Calculated properties

Crystal & Symmetry & System & Functional & Result & measured \\
\hline
t-hafnium(IV) oxide & - & - & r²SCAN & volume 11 Å³ per atom & HfO2 (P21/c): volume = 11.53 Å³/atom (diffraction) \\
PaOI2 & R3m & - & r²SCAN+rVV10 & free path beyond which half of the heat is carried at 300 K by the Boltzmann equation in r2SCAN 27.4 nm; share of the heat-carrying phonons' scattering that is by four-phonon collisions at 300 K by the Boltzmann equation in r2SCAN 10.4 % & - \\
Li$_{3}$RhH$_{4}$ & Cmcm, No. 63 & - & HSE & computed least direct gap 1.15 eV & - \\
HfZr$_{3}$ & P6$_{3}$/mmc, No. 194 & - & GGA-PBEsol & computed band gap 0.0 eV & - \\
beta-MoB & Cmcm & (130) surface & r²SCAN+rVV10 & work function 4.8 eV & - \\
Sr$_{3}$Fe$_{2}$MoO$_{9}$ & P2$_{1}$/c, No. 14 & - & r²SCAN+U & bulk modulus 159 GPa & - \\
Zn3BeS4 & I-42m & - & B3LYP & electronic permittivity 5.12; lowest optical vibration at Γ 107 cm⁻¹; highest vibration at Γ, with the longitudinal shift 528 cm⁻¹ & - \\
InAlO$_{2}$ & Ima2, No. 46 & - & r²SCAN+rVV10 & density 5.16 g/cm³; energy above competing phases 217 meV/atom; cohesive energy 5.31 eV/atom & - \\
Fe$_{3}$Ni$_{2}$ & R$\bar{3}$m, No. 166 & - & r²SCAN & mean linear thermal expansion at 300 K in the full quasi-harmonic approximation by r2SCAN 11.4 10⁻⁶/K; share of the positive part of the expansion at 300 K that modes with a negative Grüneisen parameter cancel, by r2SCAN 0.00 %; mismatch between 21 × 10⁻⁶/K and the mean linear thermal expansion at 300 K by r2SCAN 10.2 10⁻⁶/K & - \\
barium calcium magnesium antimonide (BaCaMgSb2) & Cmc21 & - & Boltzmann equation in r²SCAN+rVV10 & share of the lattice thermal conductivity that is tunnelling between modes at 300 K by the Boltzmann equation in r2SCAN 4.01 %; ratio of the best direction's lattice thermal conductivity to the worst's at 300 K by the Boltzmann equation in r2SCAN 1.68; lattice thermal conductivity in its worst direction at 300 K by the Boltzmann equation in r2SCAN 1.67 W/(m K); mean width of the phonons, as a share of their frequency, at 300 K by the Boltzmann equation in r2SCAN 1.39 %; mean lattice thermal conductivity in r2SCAN with dispersion forces at 300 K 2.16 W/(m K) & - \\
Ca$_{2}$GdRuO$_{6}$ & P2$_{1}$/c, No. 14 & - & r²SCAN & bulk modulus 149 GPa & - \\
Rb$_{2}$NaMoCl$_{6}$ & Fm$\bar{3}$m, No. 225 & - & HSE & largest atomic moment 2.07 μB; magnetisation 0.00 T; lead of parallel spins over the best other order -3 meV per magnetic atom & - \\